Computed values

| Formula | Space group | Functional | Remark | Highest-frequency Γ mode without LO–TO splitting [cm-1] | measured |
|---|---|---|---|---|---|
| rock-salt BaS | Fm-3m | DFT-PBEsol | without LO-TO splitting | 147 | highest zone-centre phonon = 150 cm⁻¹ (infrared reflection TO mode) |